{"compound": "Al2Ir", "space_group": "No. 189", "system": "(10-10)-oriented surface, 18.4-Å-thick slab", "method": "DFT-r2SCAN", "work function Φ [eV]": 4.74}
{"compound": "Au2La3Si4", "space_group": "No. 12", "method": "DFT-PBEsol", "volume per atom [Å3/atom]": 22.1}
{"compound": "Al2Pd8Sb", "space_group": "No. 12", "system": "(100)-oriented surface, 13.2-Å-thick slab", "method": "PET-MAD-S 1.6 (machine-learned potential)", "surface energy σ [J/m²]": 1.71}
{"compound": "CuSb3Ti5", "space_group": "No. 193", "method": "HSE12", "density of states within about 0.4 eV of the Fermi energy [states/eV per atom]": 0.420}
{"compound": "BMg2Ni3", "space_group": "No. 166", "system": "neutral Mg on the Ni site (Mg(Ni)), supercell size: 24 atoms, reference: pure elements", "method": "PET-OMat-S (machine-learned potential)", "formation energy E_f [eV]": 1.56}
{"compound": "Sc2Cu3", "space_group": "I4/mmm", "method": "DFT-HSE06", "density of states within about 0.4 eV of the Fermi energy [states/eV per atom]": 0.468}
{"compound": "Pt3Al", "space_group": "I4/mcm", "system": "Si substituting for Al, 1 in 8", "method": "optB88-vdW", "remark": "doubtful: it includes the strain energy of another functional's geometry", "substitution energy E_sub [eV]": 1.16}
{"compound": "Ba2O6ScTa", "space_group": "No. 123", "system": "neutral Sc on the Ta site (Sc(Ta)), 40-atom supercell", "method": "HISS", "calculated largest spacing between adjacent energy levels near the Fermi level [eV]": 4.510, "calculated HOMO-LUMO gap [eV]": 0.449, "total spin moment ms of the cell [μ_B]": 2, "maximum local spin moment [μ_B]": 0.250, "experiment": "undoped Ba2O6ScTa (Fm-3m): band gap = 4.66 eV (powder, diffuse reflectance)"}
{"compound": "Na2O3U", "space_group": "No. 12", "system": "(010)-oriented surface, 15.3-Å-thick slab", "method": "rVV10+U", "maximum local spin moment [μ_B]": 1.628}
{"compound": "AsCs2F5", "space_group": "No. 107", "system": "(100)-oriented surface, 13.2-Å-thick slab", "method": "DFT-r2SCAN", "ionization potential [eV]": 6.35}
{"compound": "H-phase AlNTi2", "method": "MS2", "density of states within about 0.4 eV of the Fermi energy [states/eV per atom]": 0.415}
{"compound": "Nb8Rh", "space_group": "No. 139", "method": "PET-MAD-S 1.6 (machine-learned potential)", "remark": "without LO-TO splitting", "maximum zone-center phonon frequency (no LO-TO splitting) [cm-1]": 225}
{"compound": "Ga3In2P2Sb3", "space_group": "No. 8", "system": "(010)-oriented surface, 4.2-Å-thick slab", "method": "PBEsol+D3(BJ)", "electron affinity (EA) [eV]": 3.55}
{"compound": "Cu4La5Zn", "space_group": "No. 123", "system": "(101)-oriented surface, 7.1-Å-thick slab", "method": "DFT-PBEsol", "work function Φ [eV]": 3.31}
{"compound": "RhPt3In", "space_group": "Cmcm", "system": "(001) surface, 5.9 Å film", "method": "DFT-HSE06", "remark": "doubtful: it includes the strain energy of another functional's geometry", "surface energy σ [J/m²]": 1.85}
{"compound": "lead(II) zirconate", "space_group": "No. 14", "system": "(110)-oriented surface, 8.7-Å-thick slab", "method": "DFT (LDA)", "remark": "doubtful: it includes the strain energy of another functional's geometry", "surface energy σ [J/m²]": 0.99}
{"compound": "Nb3S4", "space_group": "P63/m", "system": "Pt substituting for Nb, 1 in 12", "method": "rev-vdW-DF2", "density of states within about 0.4 eV of the Fermi energy [states/eV per atom]": 0.403}
{"compound": "Cu2HgI4", "space_group": "P-42m", "method": "DD-RSH-CAM", "remark": "doubtful", "calculated largest spacing between adjacent energy levels near the Fermi level [eV]": 2.054, "experiment": "Cu2HgI4 (I-42m): band gap = 1.96 eV (film, optical measurement)"}
{"compound": "Cr5CuSe8", "space_group": "No. 119", "system": "neutral missing Cr atom (V(Cr)) (6-fold site), 28-atom supercell", "method": "DFT-r2SCAN", "density of states within about 0.4 eV of the Fermi energy [states/eV per atom]": 0.333, "spin polarization around the Fermi energy [%]": 68.10, "total spin moment ms of the cell [μ_B]": 24.01, "maximum local spin moment [μ_B]": 3.227}
{"compound": "2H-CuAlO2", "space_group": "P63/mmc", "system": "Br substituting for O, 1 in 16", "method": "DFT-PBEsol", "remark": "doubtful", "total spin moment ms of the cell [μ_B]": 0.085, "maximum local spin moment [μ_B]": 0.018}
{"compound": "Au2CuTa", "space_group": "No. 99", "system": "(110)-oriented surface, 4.1-Å-thick slab", "method": "DFT-PBEsol", "calculated bandgap energy [eV]": 0.00}
{"compound": "Mo2Ti", "space_group": "No. 164", "system": "(11-20)-oriented surface, 8.8-Å-thick slab", "method": "DFT-HSE06", "calculated bandgap energy [eV]": 0.00}
{"compound": "HfS2Se2Ta", "space_group": "No. 8", "method": "OFR2", "density of states within about 0.2 eV of the Fermi energy [states/eV per atom]": 0.364}
{"compound": "GeSi2Sn", "space_group": "No. 42", "system": "(100)-oriented surface, 12.1-Å-thick slab passivated with hydrogen", "method": "DFT-PBEsol", "ionization potential [eV]": 4.46}
{"compound": "O2PbZn", "space_group": "No. 99", "method": "HSE06@PBE", "calculated bandgap energy [eV]": 1.96}
{"compound": "BeCd3SeTe3", "space_group": "No. 8", "method": "SG4", "volume per atom [Å3/atom]": 29.2}
{"compound": "AgCu6", "space_group": "No. 71", "method": "DFT-PBEsol", "volume per atom [Å3/atom]": 12.1}
{"compound": "CdS3SeZn3", "space_group": "No. 156", "system": "neutral Cd on the Zn site (Cd(Zn)) (next to 1 S and 3 Se), supercell size: 32 atoms, reference: pure elements", "method": "DFT-PBEsol", "formation energy E_f [eV]": 0.55}
{"compound": "AgBGeO4", "space_group": "No. 82", "method": "DFT-PBEsol", "E_f [eV/atom]": -1.60}
{"compound": "CsNaCuP", "space_group": "P21/m", "system": "Se substituting for P, 1 in 8", "method": "DFT-PBEsol", "remark": "doubtful", "substitution energy E_sub [eV]": -0.51}
{"compound": "D1a MoNi4", "method": "DFT-r2SCAN", "E_f [eV/atom]": -0.04}
{"compound": "MgSc2Au4Al", "space_group": "R-3m", "system": "neutral Mg vacancy, 32-atom cell, from the pure elements", "method": "DFT-r2SCAN", "formation energy E_f [eV]": 1.77}